compound, space group, expt., functional, result
CaMg₂Sb₂, Fdd2, -, r2SCAN+rVV10, computed direct band gap 0.82 eV
TiPtSi, F4̄3m, -, HSEsol, computed direct band gap 2.71 eV; ρ 9.16 g/cm^3; energy relative to the most stable decomposition products 47 meV per atom
BaSr2Ge3O9, P-1, -, HSE06, computed direct band gap 5.10 eV
Zn₂Si₂AsP₃, C2, -, r2SCAN, computed direct band gap 1.49 eV
Rb₂GaAlSn₄, I4̄2d, -, HSE06, computed direct band gap 0.82 eV
TiO₂, C2/m, "TiO2 (anatase, I41/amd): smallest direct gap = 3.98 eV (experiment quoted from earlier work)", HSE06, computed direct band gap 4.35 eV
NaAgIn₂Se₄, P2/c, -, HSE06, computed direct band gap 0.85 eV
CdZnSi₂As₄, I4̄, -, r2SCANh, computed direct band gap 1.83 eV; bandgap calculated with spin–orbit coupling (SOC) 1.76 eV; ρ 4.90 g/cm^3; energy relative to the most stable decomposition products 11 meV per atom
Cd₃Ga₂Si₂As₂P₂S₄, P2, -, r2SCAN, computed direct band gap 1.79 eV
NaZr₂(PO₄)₃, R3̄c, -, HSE06, computed direct band gap 6.21 eV; bandgap calculated with spin–orbit coupling (SOC) 6.21 eV
KGa₃Al₂SnP₆, P3m1, -, HSE06, computed direct band gap 1.68 eV; energy relative to the most stable decomposition products 19 meV per atom
HgGa₂Te₂, P3̄m1, -, HSE06, computed direct band gap 1.45 eV; bandgap calculated with spin–orbit coupling (SOC) 0.24 eV
Sr₃Ir₂O₈, P2₁/m, -, HSE06, computed direct band gap 2.23 eV
SrLaAlTiO₆, F4̄3m, -, HSE06, computed direct band gap 4.46 eV
Y₃Ge₆N₁₁, P4bm, -, r2SCANh, computed direct band gap 4.08 eV; bandgap calculated with spin–orbit coupling (SOC) 3.99 eV; ρ 5.32 g/cm^3; energy relative to the most stable decomposition products 36 meV per atom
CsTaB₂O₆, Pmn2₁, -, HSE06, computed direct band gap 5.27 eV; bandgap calculated with spin–orbit coupling (SOC) 4.95 eV
Rb4Pt3S5, Fmmm, -, HSE06, computed direct band gap 2.03 eV
Zn₂GaPN₄, I4̄, -, r2SCANh, computed direct band gap 4.24 eV; bandgap calculated with spin–orbit coupling (SOC) 3.71 eV; ρ 5.66 g/cm^3; energy relative to the most stable decomposition products 14 meV per atom
Cs4Ge3Si, P-43n, -, HSE06, computed direct band gap 1.97 eV
InOBr, Pmmn, -, HSE06+D3, computed direct band gap 3.61 eV; bandgap calculated with spin–orbit coupling (SOC) 3.32 eV; ρ 5.63 g/cm^3; energy relative to the most stable decomposition products 1 meV per atom
Na2Pd3PtSe6, P-3m1, -, HSE06, computed direct band gap 1.65 eV
CaSnTe₂, P4/mmm, -, HSE06, computed direct band gap 0.50 eV
Rb₂LiSi₄As₅Te₂, Cmc2₁, -, LDA, computed direct band gap 1.56 eV
SnSe, R3m, "SnSe (Pnma): density = 6.13 g/cm³; SnSe (orthorhombic layered Pmcn, Pnma): smallest direct gap = 1.05 eV (300 K, polarised white-light reflection/transmission)", HSE06, computed direct band gap 0.32 eV; ρ 5.90 g/cm^3; energy relative to the most stable decomposition products 40 meV per atom